Computed values

Formula, Symmetry, System, Theory, Remark, Volume [Å³ per atom], lab value
rock-salt BN, -, -, revPBE+D3(BJ), -, 5.2, BN (F-43m): volume 5.91 Å³/atom (diffraction)
PbSiO4, No. 109, -, DFT-r2SCAN, -, 10.9, -
face-centered cubic Ti, -, ε_biax = -0.8% in the (111) plane, DFT-r2SCAN, -, 17.2, unstrained Ti (P63/mmc): volume 17.64 Å³/atom (diffraction)
Al2AsP, No. 166, -, DFT-PBE, -, 17.5, -
ScInN2, No. 123, superlattice period 1 + 1, PET-OMat-S (machine-learned potential), -, 12.3, -
L11 NiCu, -, -, optB88-vdW, -, 11.3, -
K3Li, No. 225, -, DFT-PBEsol, doubtful, 55.8, -
NaZnSb, No. 129, ε_biax = +1% in the (001) plane, PET-OMAD-S (machine-learned potential), -, 24.1, unstrained NaZnSb (P4/nmm): volume 24.61 Å³/atom (diffraction)
D03 Cu3Sb, -, -, PET-OMAD-S (machine-learned potential), -, 14.4, -
ZnCdO2, No. 123, -, DFT (LDA), -, 11.1, -
TaMo3, No. 65, -, EAM (force field), -, 16.1, -
MgZnO2, P-4m2, +1.6% biaxial strain in the (100) plane, DFT-r2SCAN, -, 12.0, -
galena (PbS), Fm-3m, at 3 GPa, DFT-PBEsol, -, 24.5, "PbS (Fm-3m) at ambient pressure: volume 25.86 Å³/atom (120 K, diffraction)"
ScP2, No. 191, -, DFT-PBE, -, 16.9, -
BePd2, No. 139, -, DFT-PBEsol, -, 12.1, -
KF, No. 225, -, PET-OMAD-S (machine-learned potential), -, 18.7, volume 19.11 Å³/atom (diffraction)
NaCl-type KBr, -, -, DFT-PBEsol, -, 35.2, volume 35.94 Å³/atom (diffraction)
CsCl-type ScRu, -, -, DFT-PBEsol, -, 15.9, volume 16.43 Å³/atom (diffraction)
HfNbC2, No. 129, superlattice period 2 + 2, DFT-PBEsol, -, 11.6, -
β-cristobalite-type GeO2, No. 122, -, DFT-r2SCAN, -, 16.1, GeO2 (P42/mnm): volume 9.21 Å³/atom (diffraction)
ScAlN2, No. 123, +3.6% [110] uniaxial strain, DFT-PBEsol, -, 10.1, -
B1 MgO, -, -, DFT-PBEsol, -, 9.4, "volume 9.35 Å³/atom (300 K, diffraction)"
LaScO3, No. 187, under 3 GPa pressure, DFT-PBEsol, -, 17.8, LaScO3 (Pnma) at ambient pressure: volume 13.31 Å³/atom (diffraction)
alpha-GeTe, No. 160, under 1 GPa pressure, DFT-PBE, -, 27.9, GeTe (Fm-3m) at ambient pressure: volume 26.81 Å³/atom (diffraction)
graphite (C), No. 194, -, rev-vdW-DF2, -, 8.7, volume 8.82 Å³/atom (diffraction)
fcc Ir, Fm-3m, at 10 GPa, DFT-PBE, -, 14.1, Ir (Fm-3m) at ambient pressure: volume 14.15 Å³/atom (diffraction)
alpha-YC2, -, under 6 GPa pressure, DFT-r2SCAN, -, 13.3, YC2 (I4/mmm) at ambient pressure: volume 13.95 Å³/atom (diffraction)
Nb2MoCN2, No. 187, -, MACE-MPA-0 (machine-learned potential), -, 10.9, -
B2PSb, No. 115, under 8 GPa pressure, DFT (LDA), -, 13.4, -
MgNi2Sn, Fm-3m, -, DFT (LDA), -, 13.6, volume 14.17 Å³/atom (diffraction)
Al3P2Sb, P3m1, -, DFT (LDA), -, 22.6, -
cubic V3Si, -, -, DFT-PBEsol, -, 12.6, volume 13.15 Å³/atom (diffraction)